According to DFT-PBEsol, ordered Hf₀.₅Zr₀.₅O₂ [P2₁] has a cell volume per atom of 11.5 Å³ per atom.
At the DFT-PBEsol level, a (110)-oriented Ni1 Ru3 surface [Pmmm] (4.3 Å thick film) shows a vacuum work function of 5.20 eV.
At the DFT-r2SCAN level, Al1 Cu2 In1 O4 [Pnnm] (remark: doubtful: it includes the strain energy of another functional's geometry) shows an E_f of -1.77 eV atom⁻¹.
According to GFN1-xTB (tight binding), neutral Liᵢ in 2H-molybdenum(IV) sulfide (24-atom simulation cell) has a theoretical width of the largest electronic gap close to E_F of 0.915 eV and a theoretical energy gap between occupied and unoccupied states of 0.000 eV.
At the DFT-PBEsol level, a slab model of the (110) surface of ordered Sc₀.₅In₀.₅N (t_film ≈ 9 Å, surface ∥ parent {100}_cubic, outermost Sc → Al) shows a valence band maximum below the vacuum level of 4.37 eV.
At the DFT-PBEsol level, P substituting for Si (site 1 of 3) in Ge5Si3 [R3m] (1 in 12) shows a theoretical energy gap between occupied and unoccupied states of 0.000 eV.
At the PBE+D3(BJ) level, the (001) face of ordoñezite (zinc antimonate) (14.0 Å thick film) shows a valence band maximum below the vacuum level of 6.90 eV.
According to GFN1-xTB (tight binding), rocksalt gallium(III) arsenide has a cell volume per atom of 19.6 Å³ per atom. Experiment gives GaAs (F-43m) a volume of 22.59 Å³/atom (diffraction).
At the DFT-PBEsol level, a (111)-oriented L12 Fe₃Ni surface (4.0 Å thick film) shows a mean nearest-neighbour distance of 2.464 Å, a vertical distance between the film's topmost and bottommost nuclei of 2.103 Å and a shortest interatomic distance of 2.464 Å.
At the DFT-PBE level, Fe1 Mn1 Ni2 [P4/mmm] shows a second-order elastic constant C12 of 46.39 GPa, a second-order elastic constant C13 of 144.2 GPa, a second-order elastic constant C33 of 234.1 GPa, a second-order elastic constant C44 of 107.5 GPa, a largest on-site spin moment of 3.385 μB and a Poisson's ratio from the Hill-averaged bulk and shear moduli of 0.300.
At the DFT-PBEsol level, the (100) face of MgGeO₃ (magnesium metagermanate) [C2/m] (6.2 Å thick film) shows an E_vac − E_CBM of 4.28 eV.
According to DFT-PBEsol, O(N) (site 4 of 5) in ordered Ta₀.₈Nb₀.₂N [Amm2] (20% O substitution) has an a-axis lattice constant of 2.894 Å, a b of 2.925 Å, a unit-cell parameter c of 25.38 Å, a ⟨d⟩ from the doped site to its 6 NNs of 2.257 Å and a ΔV_atom/V_atom of 0.844 %.